B11 ZrAg (#129); PET-OMAD-S (machine-learned potential); lowest optical phonon at the zone centre (negative if imaginary): 127.2 cm⁻¹
Pb4C3Ge (#115), external pressure of 6 GPa; LDA; calculated band gap: 0.00 eV
PbSc2B2O7 (R32); PBE; energy of formation: -2.63 eV/atom
sodium sulphide (Na2S) (#225); LDA (remark: without LO-TO splitting); top optical phonon: 221 cm-1
RuCoPtNi (#47); LAK (remark: not the ground state); density of states within about 0.2 eV of the Fermi level: 0.355 states/eV per atom; mean Fermi velocity: 5.660 10⁵ m/s; spin polarisation near the Fermi level: -13.52 %; largest spin moment on one atom: 2.218 μB
Mg2AsI (#160), (0001)-plane biaxial strain: +3%; PBEsol; lowest optical phonon at the zone centre (negative if imaginary): 43.17 cm⁻¹
SnPtSe4, nanosheet, +2.25% equibiaxial in-plane strain; PBEsol; electron affinity: 4.69 eV
Pb2ScTaO6 (Pmm2); rev-vdW-DF2; mean electron mass: 0.33 m_e
Si2CSn (#25), external pressure of 9 GPa; PBE; volume: 16.4 Å³/atom
zinc-blende AlAs (F-43m), -1% biaxial strain in the (001) plane; GLLB-SC; hole mass (harmonic mean over directions): 0.281 m_e
hexagonal hafnium diboride, (0001)-plane biaxial strain: +1.6%; PBEsol; volume: 10.0 Å³/atom; vs measured: unstrained HfB2 (P6/mmm): volume 9.90 Å³/atom (diffraction)
Ba3Ru2SnO9 (#65); PBE; energy of formation: -1.87 eV/atom